First-principles data

Crystal, Symmetry, System, measured, Method, Volume [Å³/atom]
HfPtO4, I4_1md, -, -, TM, 11.8
Yb2O2Se, P-3m1, at 3 GPa, Yb2O2Se (P-3m1) at ambient pressure: volume 16.41 Å³/atom (diffraction), r2SCAN meta-GGA, 15.8
TlInF6, R-3, -, -, GGA-PBEsol, 15.6
Sn3TiTe8, C2/m, -, -, rev-vdW-DF2, 30.4